First-principles data

## Ni3CoBaO8 [R-3m, #166], lattice fixed to that of CaCoNi3O8
CHGNet 0.3.0 (machine-learned potential) results
arithmetic mean of the Voigt and Reuss shear moduli: 19.92 GPa
polycrystalline Young's modulus (Hill): 57.43 GPa
C11: 226.0 GPa
C12: 132.2 GPa
C13: 139.0 GPa
C33: 200.9 GPa

## CuAuBr6 [P3, #143]
PBEsol+DMFT results
largest long-lived d-shell local moment in the paramagnetic state: 0.010 μB
largest instantaneous d-shell moment m_inst: 0.250 μB

## Zr2PbBa2O7 [I4/mmm, #139], at p = 10 GPa
r²SCAN results
theoretical smallest valence-to-conduction band gap at the same k-point: 4.121 eV

## BiGaSeO6 [P312]
GGA-PBEsol results
C33: 196.6 GPa
C44: 74.82 GPa
Voigt-Reuss-Hill Poisson ratio ν_VRH: 0.305
polycrystalline longitudinal elastic wave velocity vl: 5.906 km s⁻¹
transverse sound velocity vt of the polycrystalline aggregate: 3.126 km s⁻¹
Debye temperature derived from elastic moduli: 453.5 K

## thortveitite-type Sc2Ge2O7, at p = 3 GPa
HSE results
mean atomic volume: 12.3 Å^3/atom

## PtFe2B2 [P4/mbm, #127], lattice fixed to that of Fe2NiB2
GGA-PBEsol results
mean nearest-neighbour distance: 1.955 Å
⟨dNN⟩ (Pt site, 4-fold coordination): 2.134 Å

## Fe5ZrTa4 [P4/mmm, #123], at p = 6 GPa
GGA-PBEsol results
net magnetic moment μ: 0.36 μ_B/atom

## ZnNi2AgSc4 [R-3m, #166]
HISS results
DOS near EF (about ±0.2 eV): 0.513 states/eV per atom

## Tl4Sc4Te7Se [R3m, #160]
GGA-PBEsol results
calculated density: 6.913 g/cm^3
mean nearest-neighbour distance: 2.967 Å
lattice parameter a: 8.229 Å
c: 24.20 Å
⟨dNN⟩ (Tl site, 6-fold coordination): 3.373 Å

## Al2Si2P3Br3, ultrathin sheet
GLLB-SC results
theoretical smallest valence-to-conduction band gap at the same k-point: 4.417 eV

## GdAg2In [Fm-3m], +2.25% shear strain between [110] and [001]
HISS results
net magnetic moment μ: 1.79 μ_B/atom

## Li7Rh [Fm-3m, #225]
GGA-PBEsol results
DOS near EF (about ±0.2 eV): 0.403 states/eV per atom
arithmetic mean of the Voigt and Reuss shear moduli: 11.12 GPa
polycrystalline Young's modulus (Hill): 29.58 GPa
C11: 34.76 GPa
C12: 26.11 GPa
C44: 20.50 GPa

## TaFeBa2O6 [Fm-3m, #225], moments aligned in the same direction
LDA+U results
maximum site-projected spin moment: 4.342 μB

## Pt2Mg4YSr [Amm2, #38], under uniaxial strain of +2% in the [100] direction
r²SCAN results
mean atomic volume: 23.2 Å^3/atom

## Sc3Ni2Ag [P4/mmm], +2.4% biaxial strain in the (100) plane, other dimensions held
PET-OMAD-S (machine-learned potential) results
strain energy: 12.54 meV per atom
avg. in-plane stress (+ = tension): 4.827 GPa

## Sb4Ta2O11 [P-1, #2], (001)-plane biaxial strain: -1.5%
HSE results
theoretical smallest valence-to-conduction band gap at the same k-point: 3.718 eV

## SnZnCuAgTe4 [Ama2, #40]
HSE results
remark: doubtful: it includes the strain energy of another functional's geometry
ΔHf: -0.30 eV/atom

## Al5PAs2Sb2 [I-4m2], on the lattice of Ga5PAs2Sb2
r²SCAN results
C13: 53.82 GPa
C33: 108.0 GPa
C44: 51.42 GPa
Voigt-Reuss-Hill Poisson ratio ν_VRH: 0.264
polycrystalline longitudinal elastic wave velocity vl: 5.780 km s⁻¹
transverse sound velocity vt of the polycrystalline aggregate: 3.271 km s⁻¹

## orthorhombic perovskite ZrCaO3, under uniaxial strain of -0.8% in the [010] direction
PET-OMAD-S (machine-learned potential) results
mean atomic volume: 12.6 Å^3/atom
lab value: unstrained ZrCaO3 (Pnma): volume 12.87 Å³/atom (diffraction)

## Al8W [I4/mmm, #139]
r2SCAN+rVV10 results
DOS near EF (about ±0.2 eV): 0.460 states/eV per atom

## TiSnPb2O6 [Fm-3m, #225]
r²SCAN results
CBM effective mass: 0.30 m0

## Co4CuNi2Pt [P4mm, #99]
r²SCAN results
ΔHf: 0.04 eV/atom

## ZrZnN2 [I41/amd, #141]
PET-MAD-S 1.6 (machine-learned potential) results
mean atomic volume: 11.7 Å^3/atom

## SnZrS4 [P-4m2, #115], under uniaxial strain of -2% in the [001] direction
PET-MAD-S 1.6+D3(BJ) (machine-learned potential) results
strain energy: 1.501 meV per atom
applied uniaxial stress (σ > 0 for tension): -1.002 GPa

## NbCs3O2S2 [Imm2, #44]
GGA-PBEsol results
CBM effective mass: 0.61 m0

## SiS2 [Pa-3]
rVV10 results
ΔHf: -0.23 eV/atom
lab value: SiS2 (Ibam): formation enthalpy -250.6 kJ/mol (298 K)

## Mg5TeSe4 [Immm, #71], (100)-plane biaxial strain: -1%
GGA-PBEsol results
remark: doubtful
CBM effective mass: 0.27 m0

## Co3PdPt [Imm2, #44]
MACE-MPA-0 (machine-learned potential) results
compression modulus: 199 GPa

## Hg3S2Se [R3m]
GGA-PBEsol results
compression modulus: 57 GPa

## AlIrTaLi [F-43m, #216]
HSE results
theoretical band gap: 1.07 eV

## Zr2TeSe [P-6m2, #187]
r²SCAN results
DOS near EF (about ±0.2 eV): 0.357 states/eV per atom
mean Fermi speed: 3.578 10⁵ m/s

## monoclinic BiBa2SbO6
GGA-PBEsol results
mean atomic volume: 15.6 Å^3/atom
lab value: volume 15.54 Å³/atom (diffraction)